* B2 IrAl (space group Pm-3m): MACE-MPA-0 (machine-learned potential) formation energy per atom -0.96 eV/atom [experimental value: formation enthalpy = -185.5 kJ/mol (powder, direct synthesis calorimetry)]
* GeO8Ti3 (space group #8): mBJ calculated smallest direct gap 3.663 eV